compound  space group  system  functional  remark  result  measured
FeMnB<sub>8</sub>  P2/m, No. 10  -  LDA  -  largest atomic spin magnetic moment 0.478 μ_B  -
Sn2GeSi  R3m  Sb substituting for Ge, 14.3% Sb  TPSS  -  average DOS within approximately ±0.4 eV of the Fermi level 0.223 states/eV per atom  -
NaSbSeTe  Pmn21  sheet, 1 layer  HSE06  doubtful: the k-mesh, or the interpolation on it, may be too coarse  EA 4.31 eV  -
(1 0 0) PdCoGeSi surface  P2<sub>1</sub>, No. 4  14.1 Å thick film  PBEsol  -  average nearest-neighbor distance ⟨d<sub>NN</sub>⟩ 2.385 angstrom; film thickness t from the outermost nuclear positions 12.56 angstrom; minimum distance between any two atoms 2.284 angstrom  -
ordered Zr<sub>0.5</sub>Ti<sub>0.5</sub>Si  Pmn2<sub>1</sub>, No. 31  -  PBEsol  -  cell parameter a 3.700 angstrom; b 6.696 angstrom; unit cell dimension c 5.138 angstrom; density ρ 5.095 g cm⁻³; average nearest-neighbor distance ⟨d<sub>NN</sub>⟩ 2.524 angstrom; minimum distance between any two atoms 2.426 angstrom  -
(11-20) ordered Ga<sub>0.5</sub>Al<sub>0.5</sub>Sb surface  R3m, No. 160  6.5 Å thick film  PBEsol  -  surface energy 0.62 J m-2  -
rutile WO2  P42/mnm  -  r²SCAN  -  volume per atom 11.0 A^3/atom  WO2 (P21/c): volume 11.09 Å³/atom (diffraction)
TaMo<sub>2</sub>TiS<sub>8</sub>  Pmm2, No. 25  As<sub>S</sub> center (next to 1 Mo and 2 Ti), on 1 of 32 sublattice sites  r2SCAN+D3(BJ)  -  cell parameter a 3.235 angstrom; b 12.22 angstrom; unit cell dimension c 5.649 angstrom; ⟨d<sub>NN</sub>⟩ (dopant site, 3-fold coordination) 2.676 angstrom; relative change in mean atomic volume 0.237 %  -
(11-20) PbAlZr<sub>4</sub> surface  P-6m2, No. 187  5.0 Å thick film  PBEsol  -  average DOS within approximately ±0.2 eV of the Fermi level 1.387 states/eV per atom  -
(0 1 0) ordered Ga<sub>0.6</sub>Al<sub>0.4</sub>P surface  Cm, No. 8  3.8 Å thick film  HSE06@PBE  -  calculated E<sub>gap</sub> 2.78 eV  -
(1 1 1) antifluorite Mg<sub>2</sub>Ge surface  -  11.0 Å thick film  SCAN  -  calculated smallest direct gap 1.118 eV  bulk Mg2Ge (Fm-3m): smallest direct gap 1.64 eV
GeSi<sub>2</sub>C<sub>2</sub>Sn  P3m1, No. 156  neutral Si<sub>Ge</sub> center (site 2 of 2), 36-atom supercell  LDA  -  average DOS within approximately ±0.4 eV of the Fermi level 0.106 states/eV per atom  -
Na2MoO4  Fd-3m  neutral Mo vacancy, 28-atom cell  AM05  -  total magnetization of the cell 6.001 μ_B; largest atomic spin magnetic moment 1.217 μ_B  -
(0 1 0) Zn<sub>2</sub>SiO<sub>4</sub> surface  Pbam, No. 55  4.7 Å thick film  r2SCAN+D3(BJ)  -  EA 3.07 eV  -
PbCdTe2  R-3m  (11-20) surface, 6.6 Å film  PBEsol  -  EA 4.55 eV  -
ordered Sb<sub>2</sub>Se<sub>0.5</sub>Te<sub>2.5</sub>  P2/m, No. 10  -  MACE-MPA-0+D3(BJ) (machine-learned potential)  -  shear modulus (VRH average) 17.59 GPa; isotropic Young's modulus in the Voigt–Reuss–Hill (VRH) scheme 45.31 GPa; Poisson's ratio (Voigt–Reuss–Hill average) 0.288  -
In<sub>3</sub>Se<sub>2</sub>S  Cm, No. 8  isolated sheet, thickness of 2 layers  PBEsol+D3  -  m<sub>e</sub>* 0.17 mₑ  -
Ag<sub>3</sub>Co  Pm-3m, No. 221  -  r²SCAN  not the ground state; doubtful: it includes the strain energy of another functional's geometry  formation energy per atom 0.44 eV atom⁻¹  -
InGa3O6  Cm  N substituting for O (site 6 of 6), 1 in 18  SevenNet-l3i5 (machine-learned potential)  -  substitution energy 4.57 eV  -
(1 1 0) ordered Ta<sub>0.25</sub>Nb<sub>0.75</sub> surface  Fm-3m, No. 225  7.0 Å thick film  PBE  -  average DOS within approximately ±0.2 eV of the Fermi level 1.396 states/eV per atom  -
TiIn<sub>2</sub>MgN<sub>4</sub>  P-6m2, No. 187  -  PBE  -  m<sub>e</sub>* 0.09 mₑ  -
CSi<sub>7</sub>  Pmm2, No. 25  Al<sub>C</sub> center, on 1 of 4 sublattice sites  AM05  doubtful: it includes the strain energy of another functional's geometry  substitution energy -0.19 eV  -
TiNbO4  -  (100) film, about 13 Å thick ({110} on the underlying tetragonal axes)  r²SCAN  -  calculated E<sub>gap</sub> 0.00 eV  -
BeZnO2  I-42d  (110) surface, 6.1 Å film  LDA  doubtful: it includes the strain energy of another functional's geometry  surface energy 1.76 J m-2  -
CrPS<sub>4</sub>  C2/m, No. 12  isolated sheet, 1 layer thick  LDA  -  ionisation energy 5.77 eV  -
Fe<sub>2</sub>O<sub>3</sub>  R-3c, No. 167  neutral Vac<sub>Fe</sub> center, 40-atom supercell  PBEsol  -  mean outward relaxation of the nearest neighbours around the defect 0.078 angstrom; maximum atomic displacement in the host lattice 0.159 angstrom  -
ordered Ge<sub>0.2</sub>Si<sub>0.8</sub>  Cm, No. 8  neutral Vac<sub>Si</sub> center (site 2 of 5), 30-atom supercell  GFN1-xTB (tight binding)  -  calculated energy gap between occupied and unoccupied states 0.000 eV  -
w-BN  P63mc  (11-20) surface, 5.1 Å film  LDA  -  EA 3.07 eV  BN (cubic, F-43m): electron affinity -0.3 eV
alpha-MoSi2  I4/mmm  (100) surface, 4.8 Å film  PBEsol  -  work function 4.82 eV  MoSi2 (I4/mmm): work function 4.73 eV
Zr4Al2CN  P-3m1  P substituting for C, 1 in 4  WC  -  average DOS within approximately ±0.4 eV of the Fermi level 0.392 states/eV per atom  -
Pd<sub>3</sub>Pt<sub>2</sub>  Immm, No. 71  -  MACE-MPA-0 (machine-learned potential)  -  bulk modulus B<sub>0</sub> 192 GPa  -
InGaAl2N4  Cm  -  PBE0@PBE  -  calculated E<sub>gap</sub> 3.58 eV  -